| crystal | space group | case | functional | remark | result | experiment |
|---|---|---|---|---|---|---|
| ordered Sr$_{0.75}$Ca$_{0.25}$Se | Cmmm | -1.6% biaxial strain parallel to (001) | GGA-PBE | - | d$_{max}$ from Se to its first coordination shell 3.153 Å; out-of-plane strain ε$_{⊥}$ for the (001) orientation 1.072 % | - |
| Ti$_{2}$CrN$_{3}$ | P$\bar{3}$m1 | - | LDA | - | DOS within ~0.2 eV of E$_{F}$ 0.597 states/eV per atom; degree of spin polarisation around E$_{F}$ 28.00 %; largest single-site spin moment (m$_{max}$) 1.978 μB | - |
| Al$_{2}$B$_{2}$N$_{3}$Sb | Amm2 | at p = 8 GPa | GGA-PBE | - | V/N 13 Å³ per atom | - |
| ordered Hf$_{0.25}$Zr$_{0.25}$Ti$_{0.5}$O$_{2}$ | P422 | under uniaxial strain of -1.5% in the [110] direction | r²SCAN | doubtful | reciprocal of the direction-averaged inverse hole effective mass 1.868 mₑ | - |
| L12 Pt$_{3}$In | Pm$\bar{3}$m | - | LDA | - | bulk modulus B 245 GPa | - |
| TiSnS$_{4}$ | P$\bar{3}$m1 | +0.8% biaxial strain parallel to (0001) | LDA | doubtful: the gap is so narrow that the bands may be crossed or inverted | calculated bandgap energy 0.1 eV | - |
| Li2Pb2Mg2O5 | P-3m1 | - | HSE06@PBE | - | calculated minimum direct band gap 1.173 eV | - |
| γ-TeO2 | P212121 | - | GGA-PBE | - | V/N 17 Å³ per atom | volume = 15.23 Å³/atom (diffraction) |